Computed values

formula; symmetry; case; functional; result
AgMn3O6; P2/m, monoclinic; -; r2SCAN+U; V/N 13.8 Å³/atom
Fe2VO5; Cmc21, orthorhombic; -; r2SCAN+U; "theoretical density 4.47 g cm⁻³; energy relative to competing phases 44 meV/atom"
KBaMn4P4; P4/mmm, tetragonal; -; r2SCAN meta-GGA; V/N 21.1 Å³/atom
K2UCmO6; I4/mmm, tetragonal; -; r2SCAN+U; V/N 16.1 Å³/atom
SmAu2Ge2; P21/m; -; the Hubbard-I limit (on PBEsol, with multiplets scaled to measurement); "unoccupied 4f level position (EF = 0) 0.63 eV; Ln valence from DFT+Hubbard-I 3"
LiMnOF; P3m1, trigonal; -; r2SCAN+U; enthalpy of formation -2.46 eV atom⁻¹
YBiF6; P-6, hexagonal; -; DD-r2SCANH with spin-orbit coupling; difference between the lowest direct and fundamental band gaps (E_dir − Eg) in DD-r2SCANH 0.44 eV
KCuH2; I4/mcm, tetragonal; -; DFT (PBE); magnetization M 0.00 μ_B/atom
Ti2N2BrCl; Pmmn; -; r2SCAN+D3; magnetization M 0.00 μ_B/atom
Ra2Fe2O5; I4/mmm, tetragonal; -; r2SCAN meta-GGA; V/N 15.2 Å³/atom
ScCoSn; I41md, tetragonal; spin-paired calculation; r2SCAN meta-GGA; "theoretical density 6.60 g cm⁻³; cohesive energy (E_coh) 4.22 eV atom⁻¹; Fermi-level density of states 0.509 per eV per atom"
VReBr6; R3, rhombohedral; -; r2SCAN+U; "maximum atomic magnetic moment μ_max 2.52 μB; magnetic polarization J 0.00 T; energy of the lowest non-ferromagnetic order relative to the ferromagnetic state -19 meV per magnetic atom"